Computed values

crystal  symmetry  case  method  remark  result  observed
MgZnO2  P3m1  -  PBEsol  -  ρ_calc 4.272 g/cm3; average distance from each atom to its closest neighbor 1.971 Å  -
tetragonal Ga2HgTe4  I-4  -  PBE  -  ρ_calc 5.989 g/cm3; average distance from each atom to its closest neighbor 2.704 Å; a 6.263 Å; unit cell dimension c 12.02 Å; mean distance between the mercury site and the 4 closest atoms 2.877 Å  density 6.481 g/cm³ (tetragonal defect chalcopyrite type, X-ray density), a = 6.025 Å (tetragonal defect chalcopyrite type)
BAlSb2  R3m  -  PBE  -  ρ_calc 4.821 g/cm3; average distance from each atom to its closest neighbor 2.409 Å; a 4.052 Å; unit cell dimension c 20.44 Å; mean distance between the boron site and the 4 closest atoms 2.408 Å  -
trigonal Sn8Ni3Au5  P-3m1  -  PBEsol  -  ρ_calc 10.98 g/cm3; average distance from each atom to its closest neighbor 2.641 Å; a 4.147 Å; unit cell dimension c 21.43 Å; mean distance between the nickel site and the 8 closest atoms 2.629 Å  -
rhombohedral Bi  R-3m  -  PBE  -  ρ_calc 9.426 g/cm3; average distance from each atom to its closest neighbor 3.110 Å; a 4.590 Å; unit cell dimension c 12.11 Å; smallest separation between any bismuth atom and another atom 3.110 Å  density 9.79 g/cm³ (A7, 298 K), a = 4.546, c = 11.862 Å (rhombohedral, 298 K, hexagonal axes)
hexagonal MoTiNb2Ta2N6  P-6  -  r2SCAN  -  ρ_calc 9.643 g/cm3; average distance from each atom to its closest neighbor 2.065 Å; a 5.177 Å; unit cell dimension c 5.754 Å; mean distance between the titanium site and the 6 closest atoms 2.140 Å  -
cubic LaSrAgTeO6  F-43m  -  r2SCAN  -  ρ_calc 6.512 g/cm3; average distance from each atom to its closest neighbor 2.147 Å; a 8.287 Å; mean distance between the strontium site and the 12 closest atoms 2.934 Å  -
hexagonal BeSiAs2  P-6m2  -  rev-vdW-DF2  -  ρ_calc 4.321 g/cm3  -
trigonal WSSe  P-3m1  -  PBE+D3(BJ)  -  ρ_calc 8.770 g/cm3; average distance from each atom to its closest neighbor 2.452 Å; a 3.215 Å; unit cell dimension c 12.47 Å; mean distance between the tungsten site and the 6 closest atoms 2.471 Å  -
Ce2SnO6  P-3m1  -  PBEsol  -  ρ_calc 7.322 g/cm3; a 3.750 Å  -
tetragonal NiVHfSi2  I-4m2  -  PBEsol  -  ρ_calc 8.016 g/cm3; average distance from each atom to its closest neighbor 2.430 Å; a 3.737 Å; unit cell dimension c 10.21 Å; mean distance between the vanadium site and the 8 closest atoms 2.490 Å  -
BaSrCuO3  C2/m  C2/m order with 44% unlike pairs  PBE  -  ρ_calc 5.700 g/cm3; average distance from each atom to its closest neighbor 2.196 Å; a 13.60 Å; unit-cell edge length b 3.696 Å; unit cell dimension c 8.170 Å; β angle of the conventional unit cell 107.3 degrees  -
2H-WSe2  -  -  rev-vdW-DF2  -  ρ_calc 9.178 g/cm3; average distance from each atom to its closest neighbor 2.546 Å; a 3.302 Å; unit cell dimension c 13.10 Å; mean distance between the selenium site and the 3 closest atoms 2.546 Å  density 9 g/cm³ (hexagonal), a = 3.277, c = 12.947 Å (X-ray diffraction)
tetragonal AlFeLa2O6  I4/m  -  PBEsol  -  ρ_calc 7.035 g/cm3; average distance from each atom to its closest neighbor 2.013 Å; a 5.321 Å; unit cell dimension c 7.614 Å; mean distance between the iron site and the 6 closest atoms 1.913 Å  -
monoclinic ZnN2H4S  P2_1  -  PBEsol  -  ρ_calc 2.690 g/cm3; average distance from each atom to its closest neighbor 1.326 Å; a 3.743 Å; unit-cell edge length b 6.125 Å; unit cell dimension c 7.074 Å; β angle of the conventional unit cell 99.64 degrees  -
cubic TlCsCl3  Fm-3m  -1% strain applied along the [110] axis  r2SCAN  -  ρ_calc 4.248 g/cm3; average distance from each atom to its closest neighbor 2.903 Å; shortest Cl nearest-neighbour distance 2.604 Å; longest center-to-vertex distance in the Cl coordination polyhedron 2.976 Å; mean lateral strain ε_lat 0.415 %  -
orthorhombic Pd4PtCo4Fe3  Pmm2  -  PBEsol  -  ρ_calc 11.19 g/cm3; average distance from each atom to its closest neighbor 2.588 Å; a 3.715 Å; unit-cell edge length b 3.719 Å; unit cell dimension c 10.99 Å; mean distance between the palladium site and the 12 closest atoms 2.621 Å  -
cubic Zn8Cu5  I-43m  (001) biaxial strain, ε = -1%  PBE  -  ρ_calc 8.063 g/cm3; average distance from each atom to its closest neighbor 2.535 Å; shortest Cu nearest-neighbour distance 2.518 Å; longest center-to-vertex distance in the Cu coordination polyhedron 2.851 Å; (001) out-of-plane strain 0.804 %  -
orthorhombic SnHfS4  Cmmm  -  PBE  -  ρ_calc 5.035 g/cm3; average distance from each atom to its closest neighbor 2.523 Å; a 8.558 Å; unit-cell edge length b 8.709 Å; unit cell dimension c 3.765 Å; mean distance between the sulfur site and the 3 closest atoms 2.561 Å  -
rhombohedral Al2InScO6  R32  R32 atomic arrangement with 100% mixed pairs  PBEsol  -  ρ_calc 4.981 g/cm3; average distance from each atom to its closest neighbor 1.963 Å; a 5.133 Å; unit cell dimension c 27.16 Å  -
cubic GaMn3P  Pm-3m  -  PBE  not the ground state  ρ_calc 5.230 g/cm3; average distance from each atom to its closest neighbor 2.374 Å; a 4.385 Å; mean distance between the phosphorus site and the 6 closest atoms 2.192 Å  -
tetragonal ZrSi5N8  I-4  -  PBE  -  ρ_calc 3.799 g/cm3; average distance from each atom to its closest neighbor 1.768 Å; a 6.717 Å; unit cell dimension c 6.660 Å; mean distance between the zirconium site and the 4 closest atoms 2.009 Å  -
Ga4N3As  Pmm2  -  LDA  -  ρ_calc 6.192 g/cm3; average distance from each atom to its closest neighbor 2.009 Å; a 3.298 Å; unit-cell edge length b 6.826 Å; unit cell dimension c 4.716 Å; mean distance between the nitrogen site and the 4 closest atoms 1.975 Å  -
orthorhombic PtCoFeMn  Amm2  -  PBE  -  ρ_calc 11.31 g/cm3; average distance from each atom to its closest neighbor 2.532 Å; a 4.215 Å; unit-cell edge length b 5.959 Å; unit cell dimension c 8.525 Å; mean distance between the platinum site and the 14 closest atoms 2.776 Å  -